C6H8Li2O10S2 (P-1): calculated and measured properties

Volume
- lab: 10.09 Å³/atom (295 K, diffraction)
- calculated, r2SCAN+rVV10: 9.68 Å³/atom